DFT results

DFT (r2SCAN) gives tetragonal MoV (space group P4/nmm) a theoretical Eg of 0.00 eV.

DFT (LDA) gives tetragonal GaSbOS2 (space group P4/nmm) (remark: doubtful: it includes the strain energy of another functional's geometry) an E_form of -0.68 eV per atom.

DFT (r2SCAN) gives tetragonal In4AgNi (space group P4/mmm) an average volume per atom of 21.6 Å³/atom.

HISS predicts that Sc2Sn (space group P63/mmc) (remark: without LO-TO splitting) has a highest optical phonon frequency at Γ of 253 cm-1.

HSE12 gives Co2HfGa (space group P4/mmm) a theoretical Eg of 0.00 eV.

hybrid DFT (HSE06) gives triclinic ZnCdGe2SbP3 (space group P1) (at 8 GPa) a theoretical lowest direct bandgap of 1.406 eV.

hybrid DFT (HSE06) gives monoclinic FeCaOS (space group P21) (biaxially strained by +2.4% in the (100) plane, cell otherwise fixed) a theoretical Eg of 2.87 eV. Experimentally, unstrained FeCaOS (polar hexagonal layered, CaZnOS type, P63mc) has a band gap of 1.43 eV (powder, diffuse reflectance UV-visible spectroscopy).

DFT (PBEsol) gives orthorhombic In5Ga2P7 (space group Imm2) a polycrystalline longitudinal sound velocity of 5.070 km s⁻¹, a transverse elastic wave velocity in the polycrystal of 2.808 km s⁻¹ and a ΘD (elastic) of 323.7 K.

DFT (r2SCAN) gives CsLiPbF6 (space group P312) a me* of 1.17 m0.

DFT (r2SCAN) predicts that cubic BiPbCu (space group F-43m) has a lowest zone-centre optic mode frequency (negative when imaginary) of 55.65 cm-1.

DFT (PBEsol) gives Cu2NbAs2 (space group P-3m1) a bulk modulus B0 of 138 GPa.

DFT (PBEsol) gives Zr2AlSiGe (space group Imm2) a lowest zone-centre optic mode frequency (negative when imaginary) of 110.5 cm-1.

DFT (PBEsol) gives monoclinic CdCa4SrSe6 (space group C2/m) (under biaxial strain of -1.2% in the (010) plane) an average volume per atom of 25.2 Å³/atom.

hybrid DFT (HSE06) predicts that monoclinic GaIn3SeS3 (space group Pm) (under biaxial strain of -2% in the (001) plane) has a unit-cell edge length a of 4.975 Å, a cell length b of 3.835 Å, a lattice parameter c of 10.43 Å, a ρ_calc of 4.920 g/cm3, an average nearest-neighbor distance of 2.472 Å and a shortest bond length from Ga to its first coordination sphere of 2.333 Å.

hybrid DFT (HSE06) gives orthorhombic SrBa (space group Cmmm) an average volume per atom of 61.3 Å³/atom.

r2SCAN+rVV10 gives 2H-GaS (shear strain of +2.4% between the [1-100] and [0001] directions) a theoretical lowest direct bandgap of 2.239 eV. Experiment gives unstrained GaS (P63/mmc) a smallest direct gap of 2.79 eV (powder, diffuse reflectance).